Benchmark for C12I4F6 (P21212)

Volume
- calculated, r2SCAN+rVV10: 17.89 Å³/atom
- experiment: 18.38 Å³/atom (110 K, diffraction)